Simulation summary

Al₂In₃As₅ (Cm), (001) biaxial strain, ε = +0.75%
functional: SevenNet-0 (machine-learned potential)
volume: 27 Å³ per atom

WTiLi₂O₆ (R3)
functional: PW91
remark: without LO-TO splitting
highest zone-center phonon frequency: 815 cm⁻¹

WC (P63mc), on the lattice of WN
functional: DFT-PBE
remark: doubtful
density of states within about 0.2 eV of the Fermi level: 0.234 states/eV per atom

WTeO₆ (P2₁/c)
functional: DFT-PBEsol
density: 6.857 g/cm³
mean distance to the nearest neighbour: 1.900 Å
lattice constant a: 5.108 Å
lattice constant b: 5.262 Å
lattice constant c: 8.943 Å
β of the conventional cell: 124.8 °

layered MnLi₂O₃, under an applied pressure of 12 GPa
functional: DFT-PBEsol
largest spin moment on one atom: 2.734 μB
experiment: MnLi2O3 (C2/m): ordered moment = 2.29 μB (for Mn, roughly, at 10 K, by neutron diffraction, on a single crystal)

zinc-blende SiGe (F-43m)
functional: DFT-PBE
calculated band gap: 0.6 eV
experiment: Si0.5Ge0.5 (alloy, amorphous): optical gap = 1.43 eV (film, hydrogenated a-Si,Ge:H, about 50 at.% Ge, magnetron sputtered, Tauc plot)

InGaP2 (P3m1), +1.2% biaxial strain in the (0001) plane
functional: GFN1-xTB (tight binding)
lowest optical phonon at the zone centre (negative if imaginary): 55.67 cm⁻¹

In₂PbO₄ (Ama2)
functional: HSE06@PBE
calculated smallest direct gap: 3.649 eV